compound, symmetry, functional, remark, result, measured
CdY, "Pm-3m, cubic", GGA-PBEsol, -, volume 25 Å³ per atom, volume 25.72 Å³/atom (diffraction)
Mg4ScAlO7, "P63/mmc, hexagonal", rigid-ion Morse (force field), without LO-TO splitting, highest zone-center phonon frequency 796 cm⁻¹, -